DFT results

Task: estimate the r2SCAN+SOC result for Li3Cd in Fm-3m (on the lattice of Li3Pt).
Answer: electronic density of states near the Fermi level (within about 0.2 eV) 0.353 states/eV per atom and average v_F 9.037 10⁵ m/s

Q: What does PET-OMAD-S (machine-learned potential) give for AuS2Sb in R-3m?
A: The min. optical phonon freq. at Γ (imag. as negative) is 82.32 cm⁻¹.

Q: What does DFT (PBE) give for lead metastannate (PbSnO3) in Amm2 (+1.5% biaxial strain parallel to (010))?
A: The strain energy per atom is 4.115 meV atom⁻¹ and the ⟨σ_∥⟩ (tension positive) is 3.170 GPa.

Task: estimate the WC result for CuPt in Cmmm (at a pressure of 12 GPa).
Answer: electronic density of states near the Fermi level (within about 0.2 eV) 0.422 states/eV per atom, average v_F 7.741 10⁵ m/s and ΔH relative to the CsCl structure type 42.77 meV atom⁻¹

Q: What does GFN1-xTB (tight binding) give for boron nitride (BN) in Fmm2 (under uniaxial strain of +1% in the [010] direction)?
A: The mean atomic volume is 9.4 Å^3/atom.
In experiments on unstrained BN (F-43m), the volume is 5.91 Å³/atom (diffraction).

Task: estimate the DFT (PBEsol) result for Cd3SeTe2 in Imm2 (at a pressure of 2 GPa).
Answer: mean atomic volume 30.5 Å^3/atom

Q: What does vdW-DF-C09 give for Si4TiWZr2 in Pm?
A: The electronic density of states near the Fermi level (within about 0.2 eV) is 0.536 states/eV per atom.

Task: estimate the MACE-MPA-0 (machine-learned potential) result for C2HfSiTa2 in P-3m1 (at a pressure of 10 GPa).
Answer: mean atomic volume 13.0 Å^3/atom